DFT results

Task: estimate the r²SCAN+rVV10 result for Li2Ba4Cd3P6 (No. 63).
Answer: electron density of states mass 1.0 m_e, effective density of conduction states at 300 K 2.6e+19 per cm³, distance to the next conduction band 0.01 eV, hole mass 0.60 m_e, hole density of states mass 1.2 m_e and effective density of valence states at 300 K 3.5e+19 per cm³

Q: What does r²SCAN+U give for Mn3Sb(PO4)6 (R3)?
A: The log moment slope with log volume is 0.16 and the hydrostatic bulk modulus is 76.0 GPa.

Task: estimate the DFT (r2SCAN) result for SrIr2P2 (No. 154).
Answer: mean Bader basin volume (Sr) 17.5 Å³, mean Bader basin volume (Ir) 21.4 Å³ and mean Bader basin volume (P) 16.4 Å³

Q: What does DFT (r2SCAN) give for SrScRh6B4 (Pmmm)?
A: The mean Bader basin volume (Sr) is 15.7 Å³, the mean Bader basin volume (Sc) is 11.4 Å³, the mean Bader basin volume (Rh) is 16.4 Å³ and the mean Bader basin volume (B) is 7.6 Å³.

Task: estimate the r²SCAN+rVV10 result for Sn(SH)I (No. 12).
Answer: field gradient Vzz (Sn) 8.95 ×10²¹ V/m², field gradient's asymmetry (Sn) 0.63, field gradient Vzz (H) 2.11 ×10²¹ V/m², field gradient's asymmetry (H) 0.00, quadrupole coupling size (H) 0.146 MHz and highest NQR line (H) 0.109 MHz

Task: estimate the DFT (r2SCAN) result for HfMnNiAl5 (No. 107) (remark: metallic, and in good metals electrons carry most of the heat).
Answer: bulk over shear modulus 1.70, longitudinal sound speed 5.91 km/s, transverse sound speed 3.39 km/s, mean sound speed 3.77 km/s, Debye temperature 457 K and minimum lattice thermal conductivity 1.2 W/(m K)

Task: estimate the r²SCAN+U result for Ba2FeUO6 (No. 225).
Answer: sizes of spin moments (with spin-orbit coupling, Fe) 4.01 μB, sizes of spin moments (with spin-orbit coupling, U) 0.94 μB and net spin moment (with spin-orbit coupling) 5.94 μB per formula unit

Q: What does DFT (r2SCAN) give for W2AlSi3 (P4mm)?
A: The reflectance (450 nm) is 44 %, the reflectance (550 nm) is 41 %, the reflectance (633 nm) is 39 % and the reflectance (650 nm) is 39 %.

Task: estimate the DFT (r2SCAN) result for CaAg4Al (No. 65).
Answer: unscreened plasma energy of free electrons 6.66 eV, least unscreened plasma energy over polarisations 5.38 eV, lowest plasmon 7.70 eV, plasmonic quality −ε1/ε2 at 633 nm 1.7, sunlight absorbed by an opaque piece 22 % and daylight through a 10 nm film 45 %

Task: estimate the r²SCAN + SOC result for CsKHfS3 (No. 15).
Answer: valence spin splitting 0.00 meV, valence spin splitting coefficient α 0.00 eV Å, conduction spin splitting 0.00 meV and conduction spin splitting coefficient α 0.00 eV Å

Task: estimate the DFT (r2SCAN) result for Dy5Ga3 (No. 140).
Answer: states at the Fermi level per eV per atom of its element (Dy 5d) 0.87, states at the Fermi level per eV per atom of its element (Ga 4s) 0.023 and states at the Fermi level per eV per atom of its element (Ga 4p) 0.31

Task: estimate the r²SCAN+rVV10 result for Ra2TeF2 (No. 139).
Answer: hole mass (in the ab plane) 0.59 m_e

Task: estimate the hybrid DFT (HSE06) result for WMoO4 (No. 65).
Answer: sizes of the largest moments within atomic spheres (Mo) 1.72 μB and sizes of the largest moments within atomic spheres (W) 0.53 μB

Q: What does DFT (r2SCAN) give for Ti8CO3 (No. 12)?
A: The unscreened plasma energy of free electrons is 2.80 eV, the least unscreened plasma energy over polarisations is 2.38 eV, the lowest plasmon is 17.66 eV, the sunlight absorbed by an opaque piece is 47 %, the daylight through a 10 nm film is 26 % and the width of hyperbolic range is 0.00 eV.

Q: What does hybrid DFT (HSE06) give for CsBe2(BO3)F2 (No. 155)?
A: The calculated least direct gap is 7.84 eV and the calculated band gap with spin-orbit coupling is 7.82 eV.
In the lab, CsBe2(BO3)F2 (R32) shows an optical gap of 8.23 eV (UV absorption edge).

Task: estimate the r²SCAN+U result for Pu4Cl5F4 (No. 87).
Answer: calculated band gap 0.00 eV